At the HSE06+D3(BJ) level, rhombohedral CS₁₄ [R3̄m] (at 6 GPa) shows an average volume per atom of 19.4 Å^3/atom. Experiment gives CS14 (R-3m) at ambient pressure a volume of 25.30 Å³/atom (diffraction). According to r²SCAN, cubic intermetallic Cr₃Pt [Pm3̄m] has an average volume per atom of 12.4 Å^3/atom. When Cr3Pt (Pm-3n) is measured, the volume is 13.03 Å³/atom (diffraction).